Calculated properties

compound	symmetry	theory	remark	result	experimental value
Al5AsSb4	R3m	DD-r2SCANH+SOC	-	computed band gap 1.08 eV	-
LuTaO4	P2/c	MACE-MPA-0 (machine-learned potential)	-	heat of formation -3.47 eV atom⁻¹	-
GaRh3	I4/mmm	DFT-LDA	-	heat of formation -0.33 eV atom⁻¹	-
CsTaOCl4	C2	TASK	doubtful	electron effective mass 5.10 m0	-
CrGe2	P6_222	TASK	-	computed direct gap Eg,dir 0.468 eV	-
BaPtAs2	Cmcm	DFT (PBEsol)	-	DOS within ~0.2 eV of EF 0.340 states/eV per atom	-
InB2NSb2	Cm	HSE06 hybrid DFT	-	computed band gap 0.00 eV	-
trivanadium silicide	P4/mmm	BEEF-vdW	-	volume 13.2 Å³ per atom	V3Si (Pm-3n): volume 13.24 Å³/atom (diffraction)